permingeatite (Cu$_{3}$SbSe$_{4}$) by HSE06 hybrid DFT -> volume 23 A^3/atom; vs experimental value: volume 22.59 Å³/atom (diffraction)
Li3Al2 [R-3m] by revPBE+D3 -> volume 15 A^3/atom
AlB2-type ThSi$_{2}$ by HSEsol -> volume 20 A^3/atom; vs experimental value: volume 20.38 Å³/atom (diffraction)
spinel Na$_{2}$WO$_{4}$ by r2SCAN meta-GGA -> volume 13 A^3/atom; vs experimental value: volume 13.59 Å³/atom (298 K, diffraction)
L12 FePd$_{3}$ by DFT (PBEsol) -> volume 14 A^3/atom
pyrite FeS2 [Pa-3] by r2SCAN0 -> volume 14 A^3/atom; vs experimental value: volume 13.25 Å³/atom (295 K, diffraction)
LuFeO$_{3}$ orthoferrite by r2SCAN+rVV10 -> volume 11 A^3/atom; vs experimental value: volume 10.94 Å³/atom (diffraction)
tetragonal HoAu$_{2}$ [I4/mmm, No. 139] by OFR2 -> volume 20 A^3/atom; vs experimental value: volume 20.15 Å³/atom (diffraction)
FeB-type LaSi [Pnma] by HSE06 hybrid DFT -> volume 26 A^3/atom; vs experimental value: volume 25.16 Å³/atom (diffraction)
vacancy-ordered double perovskite Rb2SnBr6 [Fm-3m] by vdW-DF3-opt2 -> volume 33 A^3/atom
monoclinic Zn$_{2}$P$_{2}$S$_{6}$ [C2/m, No. 12] by HSE06+D3 -> volume 19 A^3/atom
monoclinic P$_{2}$Se$_{5}$ [P2$_{1}$/c, No. 14] by HSE06 hybrid DFT -> volume 33 A^3/atom; vs experimental value: volume 26.97 Å³/atom (295 K, diffraction)
C14 ZrAl$_{2}$ [P6$_{3}$/mmc, No. 194] by BEEF-vdW -> volume 18 A^3/atom
ZnMoO4 [P-1] by HSEsol -> volume 14 A^3/atom; vs experimental value: volume 14.27 Å³/atom (diffraction)
orthorhombic LiFePO$_{4}$ [Pnma, No. 62] by r2SCAN+D3 (remark: D3 may have made this false) -> volume 10 A^3/atom; vs experimental value: volume 10.40 Å³/atom (293 K, diffraction)
ZnMn2O4 [I41/amd] by r2SCAN+rVV10 -> volume 11 A^3/atom; vs experimental value: volume 10.80 Å³/atom (diffraction)
rock-salt NaBr by DFT (PBE) -> volume 27 A^3/atom; vs experimental value: volume 26.65 Å³/atom (305 K, diffraction)
stannite Cu2ZnGeSe4 [I-42m] by vdW-DF-cx -> volume 22 A^3/atom; vs experimental value: volume 21.73 Å³/atom (diffraction)
cubic KZnF$_{3}$ by BLYP -> volume 14 A^3/atom; vs experimental value: volume 13.29 Å³/atom (diffraction)
monoclinic BaTi$_{5}$O$_{11}$ [P2$_{1}$/c, No. 14] by PBE0 -> volume 12 A^3/atom; vs experimental value: volume 11.77 Å³/atom (diffraction)
Ruddlesden-Popper Sr$_{2}$TiO$_{4}$ by optB88-vdW -> volume 14 A^3/atom; vs experimental value: volume 13.58 Å³/atom (diffraction)
ZrNiSn half-Heusler by r2SCAN meta-GGA -> volume 19 A^3/atom; vs experimental value: volume 19.04 Å³/atom (diffraction)
triclinic TlInP$_{2}$Se$_{6}$ [P-1, No. 2] by SCAN -> volume 28 A^3/atom; vs experimental value: volume 26.06 Å³/atom (175 K, diffraction)
monoclinic TeCl$_{4}$ [C2/c, No. 15] by r2SCANh -> volume 32 A^3/atom; vs experimental value: volume 29.59 Å³/atom (173 K, diffraction)